Computed values

Crystal; Symmetry; Case; measured; Theory; Remark; Result
monoclinic Sn1 Te4 V1; P2/m; -; -; PBE; "not the ground state; doubtful: the run may have ended in a false, metastable or unconverged electronic or spin state"; "density of states within about 0.2 eV of the Fermi level 0.658 states/eV per atom; largest spin moment on one atom 0.000 μB"
rutile germanium dioxide; P42/mnm; -; -; PBEsol; -; energy relative to the Ima2 structure -111.8 meV/atom
MnCr2O5; Cmcm; -; -; PBE+U; -; magnetic moment 1.12 μB per atom
CuAu-type NiPt; -; -; Ni0.5Pt0.5 (alloy, Fm-3m): ordered moment 0.28 μB (for Ni, magnetic diffuse neutron scattering); PBEsol; -; "density of states within about 0.2 eV of the Fermi level 1.531 states/eV per atom; mean Fermi velocity 3.215 10⁵ m/s; spin polarisation near the Fermi level -40.91 %; largest spin moment on one atom 0.644 μB"
tetragonal Mg1 Te3; P-421m; -; -; PET-OMat-S (machine-learned potential); -; bulk modulus 18 GPa
trigonal Te; P3121; +2% uniaxial strain along [11-20]; -; PBE+D3(BJ); -; lowest optical phonon at the zone centre (negative if imaginary) 79.98 cm⁻¹
K2Ag2SeTe; P4mm; +2% biaxial strain in the (001) plane; -; PET-OMat-S (machine-learned potential); -; "energy relative to the unstrained cell 2.783 meV/atom; mean in-plane stress, positive in tension 0.724 GPa"
MnMoN2; P-6m2; at 3 GPa; -; HSEsol; -; largest spin moment on one atom 3.027 μB
Pb2TeS; P4/mmm; -; -; PBEsol; -; "lattice constant a 4.390 Å; lattice constant c 6.212 Å; density 7.964 g/cm³; mean distance to the nearest neighbour 3.104 Å"
MnSb2Se2Te2; -; sheet; -; r²SCAN; -; electron affinity 4.44 eV
rhombohedral Si2 Ti1 V1; R-3m; -; -; PBEsol; -; "resistivity times mean free path, ρλ (in the basal plane) 12.15 10⁻¹⁶ Ω m²; resistivity times mean free path, ρλ (along c) 26.27 10⁻¹⁶ Ω m²"
orthorhombic tantalum pentoxide; Cmmm; +0.8% uniaxial strain parallel to [010]; -; PW91; -; "energy relative to the unstrained cell 0.610 meV/atom; uniaxial stress, positive in tension 1.902 GPa"
orthorhombic Li2 O2 Pt1; Immm; keeping the Li2NiO2 lattice; -; PBEsol; -; elastic Debye temperature 390.1 K
tetragonal Hf1 Li1 O6 Sc1 Zr1; I-4; -; -; RPBE; doubtful; electron effective mass 3.01 electron masses
monoclinic Cd1 Hg2 Mg3 Te6; Pm; -; -; PBE; -; formation energy -0.56 eV per atom
tetragonal ordered W0.5Mo0.5O3; P4/n; -; -; RPBE; doubtful; hole mass (harmonic mean over directions) 3.044 m_e
orthorhombic ordered Ta0.5Nb0.5As0.5P0.5; Pmm2; +1.5% isotropic strain within the (001) plane; -; MACE-MPA-0 (machine-learned potential); -; "energy relative to the unstrained cell 8.674 meV/atom; mean in-plane stress, positive in tension 5.467 GPa"
orthorhombic C2 Ta1 Zr1; Pmm2; -1.5% isotropic strain within the (001) plane; -; SevenNet-l3i5 (machine-learned potential); -; "energy relative to the unstrained cell 9.187 meV/atom; mean in-plane stress, positive in tension -8.250 GPa"
orthorhombic Ge2 Mo1 Si2 V1; F222; -; -; AM05; -; density of states within about 0.2 eV of the Fermi level 0.560 states/eV per atom
tetragonal ordered Ba0.5Sr0.5TiO3; P4/mmm; -0.8% uniaxial strain parallel to [110]; -; PBEsol; -; mean transverse strain 0.190 %
CdZn4Te5; I-4m2; +1% biaxial strain in the (001) plane; -; PBE; -; strain normal to the (001) plane -1.116 %
geikielite (magnesium titanate); -; under 5 GPa; MgTiO3 (R-3) at ambient pressure: volume 10.25 Å³/atom (diffraction); PET-MAD-S 1.6 (machine-learned potential); -; volume 9.9 Å³ per atom
NaAgFBr; R3m; -; -; PBEsol; -; volume 18.9 Å³ per atom
cubic Cr4 Ga1 Se8; F-43m; keeping the Mo4GaSe8 lattice; -; r²SCAN; -; "density of states within about 0.4 eV of the Fermi level 0.246 states/eV per atom; spin polarisation near the Fermi level 92.32 %; largest spin moment on one atom 2.735 μB"
orthorhombic Al2 Ga2 Sr1; Imm2; -; -; PBE; -; density of states within about 0.2 eV of the Fermi level 0.235 states/eV per atom
trigonal C1 Hf1 Si1 Sn1; P3m1; keeping the GeSiCSn lattice; -; PBEsol; -; "mean distance to the nearest neighbour 2.234 Å; mean distance from the Hf site to its first shell of neighbours 2.413 Å"
S2 Se2 Sn1 Ta1; -; isolated sheet; -; LDA; doubtful; work function 5.52 eV
orthorhombic ordered Mg0.5Cd0.5ScV; Cmmm; +0.8% isotropic strain within the (001) plane; -; LAK; -; density of states within about 0.2 eV of the Fermi level 0.492 states/eV per atom
tetragonal PbTiO3; P4mm; -; volume 12.62 Å³/atom (298 K, diffraction); LDA; -; volume 12.1 Å³ per atom
trigonal S5 Se1 Sn3; P3m1; +2% uniaxial strain parallel to [11-20]; -; PBE+D3; -; computed smallest direct gap 0.912 eV
trigonal ordered Mg0.5Zn0.5S0.75Se0.25; P3m1; +0.8% isotropic strain within the (10-10) plane; -; r²SCAN; -; electron effective mass 0.22 electron masses
half-Heusler niobium iron antimonide; -; [001]–[110] shear strain: +4.5%; unstrained NbFeSb (F-43m): band gap 0.41 eV (room-temperature FTIR reflectance); GW (G₀W₀@PBE); -; computed band gap 0.27 eV